Simulation summary

Q: What does rev-vdW-DF2 give for W2TiS2Se2Te2 (P3m1)?
A: The net magnetic moment μ is 0.04 Bohr magnetons per atom.

Q: What does GGA-PBEsol give for Nb3VSe8 (P-6m2) (remark: doubtful: it includes the strain energy of another functional's geometry)?
A: The heat of formation is -0.83 eV/atom.

Q: What does vdW-DF-C09 give for paramontroseite VO2 (Pnma) (+2% uniaxial strain along [001])?
A: The density of states N(E) averaged over approximately EF ± 0.4 eV is 0.515 states/eV per atom, the spin polarization P close to the Fermi level is 89.40 % and the maximum site-projected spin moment is 1.004 Bohr magnetons.

Q: What does GW (G0W0 from HSE06) give for C2Cl4N3P (Cmcm) (at 8 GPa)?
A: The theoretical band-gap energy is 5.60 eV.

Q: What does TPSS give for MgSiO3 post-perovskite (remark: doubtful)?
A: The reciprocal of the direction-averaged inverse hole effective mass is 1.086 m0.

Task: estimate the optPBE-vdW result for C10Br8N2 (P21/c) (at 2 gigapascals).
Answer: electron effective mass m* 1.92 m0

Task: estimate the r²SCAN result for In2Al4AsPSb4 (Cm).
Answer: a-axis lattice constant 22.58 Å, cell parameter along the b axis 4.310 Å, c-axis lattice parameter 7.465 Å, theoretical density 4.507 g/cc, average distance from each atom to its closest neighbor 2.608 Å and β (conventional cell) 109.3 °

Task: estimate the HSE result for Au4Ag4Pb (I4/mmm).
Answer: heat of formation -0.02 eV/atom

Task: estimate the r²SCAN result for SrMnNiSi2 (C2).
Answer: net magnetic moment μ 0.38 Bohr magnetons per atom

Q: What does r²SCAN give for Sc2CrAg (P4/mmm)?
A: The net magnetic moment μ is 0.61 Bohr magnetons per atom.

Task: estimate the r²SCAN result for Cr2TaMoC4 (P2/m).
Answer: density of states N(E) averaged over approximately EF ± 0.2 eV 0.421 states/eV per atom, spin polarization P close to the Fermi level 20.68 %, arithmetic mean of the Voigt and Reuss shear moduli 186.6 GPa, aggregate Young's modulus Y (VRH) 456.5 GPa, maximum site-projected spin moment 2.289 Bohr magnetons and isotropic Poisson ratio (VRH) 0.223

Task: estimate the HSE result for Ni3Pt5Si4 (I-42m) (I-42m order with 75% unlike pairs) (remark: doubtful: it includes the strain energy of another functional's geometry).
Answer: heat of formation -0.71 eV/atom

Task: estimate the vdW-DF result for Sr2VNbO6 (C2/m) (ferromagnetic).
Answer: net magnetic moment μ 0.20 Bohr magnetons per atom

Q: What does HSE06+D3 give for C3I3N3 (R-3c) (at 3 gigapascals)?
A: The ΔV/V0 is -18.64 %.

Q: What does LAK give for post-perovskite MgGeO3 (Cmcm) ((001) biaxial strain, ε = +0.5%)?
A: The electron effective mass m* is 0.30 m0.

Q: What does HSE give for Sn3Bi2Se3Te3 (C2/m)?
A: The theoretical band-gap energy is 0.00 eV.

Q: What does GGA-PBEsol give for Eu4MgIn3 (R-3m) (lattice fixed to that of Ca4MgIn3)?
A: The average distance from each atom to its closest neighbor is 3.268 Å and the first-shell ⟨d⟩ at the Eu site is 3.434 Å.

Task: estimate the DFT-LDA result for SrCaPb (Pnma) (strained +1.2% in shear between [010] and [001]).
Answer: strain energy 0.380 meV/atom and shear stress 0.306 GPa

Task: estimate the DD-RSH-CAM result for Ca2YSbO6 (Fm-3m).
Answer: theoretical minimum direct band gap 6.287 eV and median optical transition energy 11.77 eV

Task: estimate the r²SCAN result for ZrMoSi2C4 (P3m1) (10% unlike-species pairs, P3m1 ordering).
Answer: theoretical band-gap energy 0.00 eV

Task: estimate the r²SCAN result for CaIrAlSn (Cmc21) (at 2 GPa).
Answer: a-axis lattice constant 4.256 Å, cell parameter along the b axis 10.48 Å, c-axis lattice parameter 7.279 Å, theoretical density 7.736 g/cc, average distance from each atom to its closest neighbor 2.684 Å and ⟨d⟩ from the Al site to its 10 NNs 2.951 Å

Task: estimate the HSEsol result for NiO (I4/mmm) (uud state).
Answer: theoretical band-gap energy 3.65 eV
In the lab, NiO (rocksalt (cubic), Fm-3m) shows a band gap of 4.3 eV.

Q: What does PBEsol+DMFT give for Mn3N2 (I4/mmm) (under uniaxial strain of +1.5% in the [001] direction) (remark: not the ground state)?
A: The long-time d-shell moment in the paramagnet (maximum over sites) is 3.806 Bohr magnetons and the largest instantaneous d-shell magnetic moment is 3.963 Bohr magnetons.

Q: What does GGA-PBEsol give for Ru7Si2O12 (C2/c)?
A: The lowest zone-centre optic mode frequency (negative when imaginary) is 12.99 cm-1.